DFT results

compound, space group, case, method, result, experimental value
B3Se2S3I, P2_1/m, -, DFT-HSE06, theoretical energy gap 1.75 eV, -
Li7N2Cl, R-3m, start: r²SCAN, G0W0 from r²SCAN, smallest direct energy gap from single-shot GW with r²SCAN orbitals and eigenvalues 3.11 eV; G₀W₀/r²SCAN gap difference Eg(direct) − Eg(fundamental) 0.09 eV, -
GdRe2SiC, Cmcm, -, DFT-r2SCAN, volume per atom 15.6 Å^3/atom, -
Ba3CaMg2Ge3, P2_1/m, -, DFT-PBE, E_form -0.54 eV atom⁻¹, -
LiCrSe2, Fd-3m, -, DFT-r2SCAN, highest magnetic moment on any atom 2.97 μB; magnetization 0.47 T; energetic preference for ferromagnetism over the lowest-lying alternative ordering 13.2 meV per magnetic atom, -
CuMn2F6, Cmc2_1, -, r²SCAN+U, E_form -2.51 eV atom⁻¹, -
CoMnTe2, Pccm, -, r²SCAN+rVV10, magnetic moment per atom 0.00 Bohr magnetons per atom, -
Li2Fe5S8, C2/m, -, DFT-r2SCAN, volume per atom 17.1 Å^3/atom, -
CrTiF5, C2/c, -, r²SCAN+U, transport spin polarization for the optimal current direction 0.0 %; maximum altermagnetic splitting ΔE_max 0.00 eV; average altermagnetic (AM) splitting of opposite-spin bands 0.000 eV, -
TbFe2H2, I-4, -, DFT-PBE, bulk modulus B0 98 GPa, -
Rb2MgHfO4, P2/m, -, DFT-HSE06, theoretical min. direct gap 4.81 eV, -
Be4Si2O7(OH)2, Cmc21, -, r²SCAN+rVV10, volume per atom 8.8 Å^3/atom, volume 8.94 Å³/atom (diffraction)
LuFe2, P6_3/mmc, -, DFT-r2SCAN, magnetic moment per atom 1.28 Bohr magnetons per atom, "LuFe2 (C15, Fd-3m): saturation moment per atom 0.99 μB"
VI2, Pnma, -, DFT-HSE06, theoretical energy gap 3.17 eV, -
CeZrTaO6, Cm, -, DFT-PBE, density 6.27 g/cm^3; energy relative to the most stable decomposition products 24 meV per atom; E_coh 7.38 eV atom⁻¹, -
RaSrTh2O6, P2_1/m, -, DFT-r2SCAN, volume per atom 18.0 Å^3/atom, -
Mg2H2O, P-3m1, -, r²SCAN+rVV10, E_form -1.32 eV atom⁻¹, -
Cs2GdAlTe4, I-42m, -, r²SCAN+rVV10, E_form -1.22 eV atom⁻¹, -
cubic Ba3AsI3, -, -, DFT-r2SCAN, volume per atom 46.9 Å^3/atom, -
Eu3S2F4, I4/mmm, -, DFT-r2SCAN, E_form -3.40 eV atom⁻¹, -
CsC3N3Se3, C2/c, -, r²SCAN+rVV10, theoretical energy gap 1.71 eV, -
LiAlP2S6, P312, -, DFT-r2SCAN, magnetic moment per atom 0.00 Bohr magnetons per atom, -
MgZnTi2O6, R3, -, DFT-r2SCAN, density 4.55 g/cm^3; energy relative to the most stable decomposition products 2 meV per atom; E_coh 5.91 eV atom⁻¹, -
ScTi3N5, Cm, -, r²SCAN+rVV10, density 4.24 g/cm^3; E_coh 6.56 eV atom⁻¹, -